| Compound | Symmetry | Case | Functional | Remark | Theoretical band gap E<sub>g</sub> [eV] | experiment |
|---|---|---|---|---|---|---|
| CdCl<sub>2</sub> | R-3m | +3% (0001) biaxial strain, out-of-plane dimension fixed | HSE06@PBE | - | 4.55 | unstrained CdCl2 (R-3m): band gap 6.4 eV (single crystal, near-normal-incidence reflectance) |
| InAlSe<sub>2</sub> | Cm | +2% uniaxial deformation along [100], cell otherwise fixed | PBE0@PBE | - | 2.22 | - |
| Cr<sub>2</sub>MoN<sub>3</sub> | P-62c | - | DFT-PBE | - | 0.00 | - |
| CuO | P42/mmc | - | PBE+D2 | - | 0.00 | - |
| TiSn<sub>3</sub>S<sub>3</sub>Se<sub>5</sub> | Pm | - | DFT-HSE06 | doubtful: so small a gap may close between the k-points | 0.04 | - |
| SnMgO<sub>2</sub> | - | ultrathin sheet, ε<sub>xx</sub> = +3%, other strain components zero, x ∥ shortest lattice vector | PBE+D3 | - | 2.64 | - |
| Ge<sub>2</sub>SSe | Pmn2<sub>1</sub> | biaxial ε<sub>∥</sub> = -1.2%, (010) plane | HSE06@PBE | - | 1.02 | unstrained Ge2SSe (alloy, Pnma): band gap 1.28 eV (optical absorption) |
| Al<sub>2</sub>CTe | R3m | - | LDA (VWN) | - | 0.00 | - |